{"compound": "BaAg4O3", "space_group": "Pbcm", "method": "r2SCAN", "volume [Å³ per atom]": 18.1}
{"compound": "Hf6AlP2", "space_group": "P4/ncc", "method": "r2SCAN+rVV10", "volume [Å³ per atom]": 18.2}
{"compound": "Be2CON2", "space_group": "Pmc2_1", "method": "r2SCAN+rVV10", "volume [Å³ per atom]": 7.2}
{"compound": "MoCo3Ni3", "space_group": "P63/mmc", "method": "r2SCAN", "volume [Å³ per atom]": 11.7}
{"compound": "NiGe4", "space_group": "P-3m1", "method": "r2SCAN", "volume [Å³ per atom]": 19.4}
{"compound": "CuNbO4", "space_group": "P2_1/c", "method": "r2SCAN", "volume [Å³ per atom]": 12.8}
{"compound": "PtHfTeSe6", "space_group": "P3m1", "method": "r2SCAN+rVV10", "volume [Å³ per atom]": 24.6}
{"compound": "cooperite (PtS)", "observed": "volume = 18.36 Å³/atom (diffraction)", "method": "r2SCAN+rVV10", "volume [Å³ per atom]": 18.4}
{"compound": "Tl4TiO4", "space_group": "C2/m", "method": "r2SCAN", "volume [Å³ per atom]": 25.1}
{"compound": "P3O7", "space_group": "Pnma", "method": "r2SCAN+rVV10", "volume [Å³ per atom]": 12.0}
{"compound": "ZrSe3", "space_group": "P2_1/m", "observed": "volume = 23.74 Å³/atom (diffraction)", "method": "r2SCAN+rVV10", "volume [Å³ per atom]": 24.1}
{"compound": "FeSi3", "space_group": "Cmmm", "method": "r2SCAN", "volume [Å³ per atom]": 13.3}